Cs2TeO4 [Pnma] by r²SCAN -> computed bandgap 3.75 eV
LuOBr [P4/nmm] by HSE06+D3 -> computed bandgap 5.42 eV
CsPbCl3 [P-1] by HSE06 -> computed bandgap 4.56 eV
triclinic NaVWO6 [P-1, no. 2] by r²SCAN -> computed bandgap 3.23 eV
BeAl2O4 [P-4] by PBE -> computed bandgap 6.03 eV; vs experiment: BeAl2O4 (Pnma): band gap = 9.0 eV (single crystal, 300 K, estimate from VUV reflection and luminescence excitation spectra)
cubic MgSc2O4 [Fd-3m, no. 227] by PBE -> computed bandgap 3.89 eV
triclinic Pb2HfMoO6 [P-1, no. 2] by r2SCAN+U -> computed bandgap 0.92 eV
cubic Na2Ba2(O2)3 [I213, no. 199] by HSE06 -> computed bandgap 4.53 eV
trigonal Ca2InAl3P4 [P3m1, no. 156] by r²SCAN -> computed bandgap 0.41 eV
orthorhombic Na2C2O4 [Immm, no. 71] by HSE06 -> computed bandgap 4.52 eV
triclinic Nb2SeI6 [P-1, no. 2] by HSE06 -> computed bandgap 1.00 eV
triclinic RbSbAsF7 [P1, no. 1] by HSE06 -> computed bandgap 5.84 eV